r²SCAN run on orthorhombic Ca2CdF6 in Immm finished: average volume per atom = 13.3 Å³/atom
r2SCAN+rVV10 run on tetragonal Ac2PoO2 in I4/mmm finished: formation energy = -3.22 eV per atom
r2SCAN+rVV10 run on (100) monoclinic TaOCl2 surface in C2/m finished: surface energy per unit area = 0.12 J/m²
r²SCAN run on monoclinic BaTa2O3(AsO4)2 in Cm finished: calculated band gap = 3.68 eV
Our DFT code (LDA) run on TaC on 1.2 nm HfO2 and 0.4 nm SiO2, cap plane with 1 Ta and 1 Ti, oxygen plane with 3 C finished: threshold voltage (Vt) = 0.110 V, channel sheet carrier density = 14.4 10¹²/cm², metal gate EWF = 4.29 eV, work of separation = 9.06 J/m²
r²SCAN run on tetragonal Sc2Cu2In in P4/mbm finished: density ρ = 6.16 g/cm³, energy above the convex hull of competing phases = -36 meV per atom, E_coh = 4.07 eV per atom, density of states at the Fermi energy = 0.69 per eV per atom
GGA-PBE run on YOs2 in Fd-3m finished: formation energy = -0.26 eV per atom [measured: YOs2 (P63/mmc): formation enthalpy = -74.4 kJ/mol (powder, direct synthesis calorimetry at 1473 K)]
HSE run on CaMgO2 in R-3m finished: calculated minimum direct band gap = 6.05 eV
r²SCAN run on GdOCl in P-6m2, face: (0 0 1) finished: weighted surface energy γ̄ (Wulff shape) = 0.55 J/m², surface area fraction of the dominant form on the equilibrium crystal shape = 43 %, flatness of the equilibrium crystal shape = 2.5, elongation of the equilibrium morphology = 1, Wadell sphericity of the Wulff polyhedron = 0.82, formation energy of a 5 nm nanoparticle = -3.062 eV per atom
r2SCAN+rVV10 run on (100) alpha-GeS surface finished: valence band maximum below the vacuum level = 5.07 eV [measured: GeS (orthorhombic (GeS-type, Pnma)): ionisation energy = 5.7 eV (photoemission)]
r²SCAN run on trigonal TlGeIO6 in P312 finished: density ρ = 5.93 g/cm³, energy above the convex hull of competing phases = 55 meV per atom, E_coh = 3.58 eV per atom
r²SCAN run on tetragonal HoIrPtSi2 in P4/nmm finished: average volume per atom = 16.6 Å³/atom
r²SCAN run on orthorhombic TlCuZrSe3 in Cmcm finished: formation energy = -1.03 eV per atom
RPBE against the same mixture run on orthorhombic Ba3PdO in Pnma, compare: mixture finished: RPBE formation energy with respect to the mixture of competing phases = 84 meV per atom
GGA-PBEsol run on tetragonal LaAgSi in I4_1md finished: total magnetic moment per atom = 0.00 μ_B/atom
VASP (PBE, rigid bands) run on H|Si1Ge1|Br at −1.5% strain with 5×10¹² holes per cm² finished: electric-field-induced band gap shift = -75 meV, capacitive equivalent oxide thickness (CET) = 1.80 nm
Our DFT code (PBEsol) run on Si: silicon with 1 As and 2 Ga added, and 1 Si removed, structure e46c00 finished: energy difference ΔE with respect to the starting configuration = -0.51 eV
r2SCAN+rVV10 run on 2H-AgGaO2 in P63/mmc finished: total magnetic moment per atom = 0.00 μ_B/atom
r²SCAN run on beta-BaCu4S3 finished: density ρ = 5.64 g/cm³, energy above the convex hull of competing phases = 9 meV per atom, E_coh = 4.09 eV per atom
r²SCAN run on orthorhombic TaWB2 in Amm2 finished: total magnetic moment per atom = 0.00 μ_B/atom
r²SCAN run on hexagonal HgAlP3O9 in P-6c2 finished: total magnetic moment per atom = 0.00 μ_B/atom
r2SCAN+rVV10 run on Ta4N5 in I4/m finished: density ρ = 13.20 g/cm³, energy above the convex hull of competing phases = 41 meV per atom, E_coh = 7.71 eV per atom, density of states at the Fermi energy = 0.16 per eV per atom
r2SCAN+rVV10 run on (100) monoclinic MoO2Cl2 surface in Cc finished: semilocal ionization energy = 8.28 eV, electron affinity χ from a semilocal functional = 5.90 eV
r2SCAN+rVV10 run on PbThI6 in Amm2 finished: calculated minimum direct band gap = 1.71 eV
r²SCAN run on orthorhombic AcIr2P in Cmcm finished: average volume per atom = 19.4 Å³/atom
r2SCAN, against HSE06's band edges run on cubic Mg2GeO4 in Fd-3m, N incorporated on the O sublattice finished: E_C − E_D = 3.49 eV, dopant acceptor level above the valence band maximum = 3.16 eV, deepest defect energy level (above the VBM or below the CBM, whichever is closer) = 2.06 eV
r2SCAN+rVV10 run on (110) tetragonal Ba2ZnN2 surface in I4/mmm finished: valence band maximum below the vacuum level = 2.72 eV
r2SCAN+rVV10 run on rhombohedral Zr2TlP in R-3m finished: average volume per atom = 21.3 Å³/atom
r2SCAN+rVV10 run on rutile SnO2 in P4_2/mnm finished: total magnetic moment per atom = 0.00 μ_B/atom
r²SCAN run on (211) C15 NaPt2 surface finished: surface energy per unit area = 1.42 J/m²
HSE06+D3 run on trigonal CdInIO6 in P321 finished: formation energy = -0.90 eV per atom
r²SCAN run on trigonal Sr2Zn2O2SeS in P3m1 finished: total magnetic moment per atom = 0.00 μ_B/atom